First-principles data

formula & symmetry & case & functional & remark & result & observed \\
\hline
SnSiC2 & P63mc & - & SevenNet-l3i5 (machine-learned potential) & - & E$_{form}$ 0.41 eV/atom & - \\
BaSeO & No. 9 & - & MACE-MPA-0 (machine-learned potential) & doubtful: it relaxed to a cell whose proportions differ from the given one's by over 8% & G$_{H}$ 15.36 GPa; Young's modulus (Voigt–Reuss–Hill average) 40.33 GPa; polycrystalline Poisson's ratio ν (Hill average) 0.313; longitudinal sound velocity v$_{l}$ (polycrystalline) 3.407 km s⁻¹; aggregate shear-wave velocity V$_{S}$ 1.778 km s⁻¹; θ$_{D}$ from elastic constants 198.8 K & - \\
Zr$_{3}$CN & No. 148 & - & PET-MAD-S 1.6 (machine-learned potential) & - & lowest Γ-point phonon frequency excluding acoustic modes (imaginary reported as negative) 160.0 cm⁻¹ & - \\
Ag$_{3}$Cu$_{3}$Sn$_{2}$ & No. 25 & biaxially strained by +2% in the (001) plane & DFT (LDA) & - & average DOS within approximately ±0.2 eV of the Fermi level 0.250 states/eV per atom; direction-averaged in-plane stress σ$_{ip}$ (positive for tension) 2.556 GPa & - \\
Au2Ag3Cu3 & P4mm & - & PET-MAD-S 1.6 (machine-learned potential) & - & G$_{H}$ 38.08 GPa; Young's modulus (Voigt–Reuss–Hill average) 102.4 GPa; C11 152.2 GPa; C12 91.73 GPa; C13 93.42 GPa; C33 130.1 GPa & - \\
Hg$_{5}$S$_{2}$Se$_{3}$ & No. 119 & - & DFT-PBE & - & lowest Γ-point phonon frequency excluding acoustic modes (imaginary reported as negative) 18.74 cm⁻¹ & - \\
SrCaZr$_{2}$O$_{6}$ & No. 121 & -2% [001] uniaxial strain & DFT-PBEsol & - & E$_{strain}$ 6.104 meV per atom; σ$_{uniaxial}$ (tensile > 0) -7.322 GPa & - \\
V$_{3}$WO$_{8}$ & No. 1 & - & DFT-PBE & - & crystallographic density D$_{x}$ 6.526 g/cm3; average nearest-neighbor distance 1.960 Å; unit-cell parameter a 4.875 Å; unit cell dimension b 4.900 Å; unit cell dimension c 5.055 Å; average nearest-neighbor distance at the 7-coordinate V site 2.042 Å & - \\
NbSe$_{2}$ & - & sheet, uniaxial ΔL/L$_{0}$ = +2.4% along the in-plane direction orthogonal to a shortest lattice vector & rSCAN & - & WF 5.72 eV & - \\
IrRuCl6 & - & sheet, +1% uniaxial strain along a shortest lattice vector & PW91 & - & net magnetic moment μ 0.12 μB/atom & - \\
TaW & No. 65 & +1.5% [100] uniaxial strain & PET-OMAD-S (machine-learned potential) & - & lowest Γ-point phonon frequency excluding acoustic modes (imaginary reported as negative) 125.9 cm⁻¹ & - \\
LuPtCu$_{4}$ & No. 216 & - & PET-OMat-S (machine-learned potential) & without LO-TO splitting & maximum zone-center phonon frequency (no LO-TO splitting) 309 cm⁻¹ & - \\
BiBa2NbO6 & P4/mmm & - & DFT-r2SCAN & - & E$_{form}$ -2.55 eV/atom & - \\
ScGaN$_{2}$ & No. 156 & same cell size and shape as InGaN$_{2}$ & PET-MAD-S 1.6 (machine-learned potential) & - & incompressibility 130 GPa & - \\
WCrGe$_{2}$Si$_{2}$ & No. 38 & biaxially strained by +1% in the (100) plane & MACE-MPA-0 (machine-learned potential) & - & mean atomic volume 14.1 Å3/atom & - \\
Zr$_{2}$Ta$_{2}$Si$_{3}$Ge & No. 6 & - & DFT-PBE & - & average DOS within approximately ±0.2 eV of the Fermi level 0.450 states/eV per atom & - \\
Sn & No. 74 & - & DFT (LDA) & - & mean atomic volume 26.0 Å3/atom & Sn (I41/amd): volume = 27.05 Å³/atom (diffraction) \\
Cd$_{3}$TeS$_{2}$ & No. 36 & +1.2% [100] uniaxial strain & HSE06@PBE & - & theoretical E$_{g}$ 1.73 eV & - \\
CaZrPd$_{4}$Bi$_{2}$ & No. 166 & biaxially strained by +1% in the (0001) plane & DFT-PBEsol & - & (0001) out-of-plane strain -1.044 % & - \\
Sn$_{4}$Ge$_{3}$ & No. 12 & - & optB88-vdW & doubtful & average DOS within approximately ±0.2 eV of the Fermi level 0.480 states/eV per atom & - \\
Ru2Si & P63/mmc & at 16 GPa & DFT-PBEsol & - & average DOS within approximately ±0.2 eV of the Fermi level 1.225 states/eV per atom & - \\
Hg$_{2}$ZnTe$_{3}$ & No. 119 & - & PET-MAD-S 1.6 (machine-learned potential) & without LO-TO splitting & maximum zone-center phonon frequency (no LO-TO splitting) 172 cm⁻¹ & - \\
Fe$_{2}$PSe$_{5}$ & No. 74 & - & DFT-PBEsol & doubtful & largest single-site spin moment (m$_{max}$) 2.136 μB & - \\
Zn$_{2}$HfSiO$_{6}$ & No. 146 & - & MACE-MPA-0 (machine-learned potential) & - & G$_{H}$ 28.58 GPa; Young's modulus (Voigt–Reuss–Hill average) 79.77 GPa; C11 279.1 GPa; C12 121.7 GPa; C13 51.66 GPa; C33 186.6 GPa & - \\
HfZrSi$_{2}$O$_{8}$ & No. 119 & biaxially strained by -0.5% in the (110) plane & DFT-PBE & doubtful & conduction-band effective mass 2.01 m0 & - \\
Al6P2As3Sb & Cm & +1.6% uniaxial strain along [001] & DFT-r2SCAN & - & harmonic mean of the directional hole effective masses 0.321 m0; E$_{strain}$ 2.691 meV per atom; σ$_{uniaxial}$ (tensile > 0) 2.330 GPa & - \\
Sr3NiIrO6 & R-3c & - & DFT-PBE & doubtful: it includes the strain energy of another functional's geometry & E$_{form}$ -2.01 eV/atom & - \\
HfSeTe & - & sheet & DFT-PBE & - & E$_{form}$ -1.08 eV/atom & - \\
tetragonal ordered In$_{0.25}$Ga$_{0.25}$Al$_{0.5}$N & P-42m, tetragonal & - & GW (G0W0 from PBE) & - & theoretical minimum direct energy gap 2.846 eV & - \\
MgZnO$_{2}$ & No. 156 & biaxially strained by +1% in the (0001) plane & PBE+D3 & - & E$_{strain}$ 1.106 meV per atom; direction-averaged in-plane stress σ$_{ip}$ (positive for tension) 1.857 GPa & - \\
HfTiC & No. 160 & - & optB86b-vdW & - & average DOS within approximately ±0.2 eV of the Fermi level 0.590 states/eV per atom; mean Fermi speed 3.213 10⁵ m/s & - \\
Ba2TiNbO6 & P4/mmm & -1% biaxial strain in the (001) plane & DFT (LDA) & - & average DOS within approximately ±0.2 eV of the Fermi level 0.203 states/eV per atom; E$_{strain}$ 3.433 meV per atom; direction-averaged in-plane stress σ$_{ip}$ (positive for tension) -4.425 GPa & - \\